Computed values

orthorhombic InGaP₂ in Aem2 | PBEsol | crystal density 4.532 g/cm³ | average distance from each atom to its closest neighbor 2.401 Å | cell length a 8.019 Å | b-axis lattice constant 7.996 Å | c-axis length 11.27 Å
trigonal Ta₃W₃C₄ in P3m1 | PBE | crystal density 15.32 g/cm³ | average distance from each atom to its closest neighbor 2.165 Å | cell length a 3.116 Å | c-axis length 29.46 Å | mean first-shell distance ⟨R⟩ for the W site 2.178 Å
trigonal TiSTe in P3m1 | rVV10 | crystal density 4.832 g/cm³ | average distance from each atom to its closest neighbor 2.594 Å | cell length a 3.613 Å | c-axis length 25.23 Å | mean first-shell distance ⟨R⟩ for the Ti site 2.561 Å
zinc-blende SnC in F-43m | LDA | crystal density 6.943 g/cm³ | average distance from each atom to its closest neighbor 2.165 Å | cell length a 5.001 Å | mean distance between the tin site and the 4 closest atoms 2.165 Å
Zr3N4 in Fd-3m | PBE | crystal density 5.699 g/cm³ | average distance from each atom to its closest neighbor 2.140 Å | cell length a 9.160 Å | mean first-shell distance ⟨R⟩ for the Zr site 2.192 Å; vs observed: Zr3N4 (cubic (c-Zr3N4), I-43d): density 7.15 g/cm³
simple cubic Sb | PBE+D3(BJ) | crystal density 7.018 g/cm³ | average distance from each atom to its closest neighbor 3.066 Å | cell length a 3.066 Å | smallest separation between any antimony atom and another atom 3.066 Å; vs observed: a = 3.16 Å (diffraction); Sb (grey, R-3m): density 6.68 g/cm³ (293 K)
rhombohedral Li₂ClBr in R3̄m | LDA | crystal density 3.154 g/cm³ | average distance from each atom to its closest neighbor 2.549 Å | cell length a 3.640 Å | c-axis length 17.79 Å | mean distance between the lithium site and the 6 closest atoms 2.573 Å
hexagonal SiAs₂O₇ in P6₃/m | PBEsol | crystal density 3.702 g/cm³ | average distance from each atom to its closest neighbor 1.706 Å | cell length a 4.865 Å | c-axis length 12.69 Å | mean distance between the arsenic site and the 4 closest atoms 1.702 Å
cubic Eu₃FeO in Pm3̄m, -2% biaxial strain in the (110) plane | PBE | crystal density 7.408 g/cm³ | average distance from each atom to its closest neighbor 2.642 Å | shortest center-to-vertex distance in the Eu coordination polyhedron 2.420 Å | maximum first-shell bond length around europium 2.473 Å | lattice strain perpendicular to the (110) planes 2.191 %
trigonal Sn₃Si in P3m1 | PBE | crystal density 4.958 g/cm³ | average distance from each atom to its closest neighbor 2.722 Å | cell length a 4.478 Å | c-axis length 14.82 Å | mean distance between the tin site and the 4 closest atoms 2.800 Å
trigonal TiSiC₂ in P3m1 | PBE | crystal density 3.513 g/cm³ | average distance from each atom to its closest neighbor 1.947 Å | cell length a 3.200 Å | c-axis length 10.66 Å | mean distance between the titanium site and the 4 closest atoms 2.015 Å
AlGaZnO4 in R3m | PBE | crystal density 5.013 g/cm³ | average distance from each atom to its closest neighbor 1.948 Å | cell length a 3.156 Å | c-axis length 26.05 Å | mean distance between the aluminum site and the 6 closest atoms 2.038 Å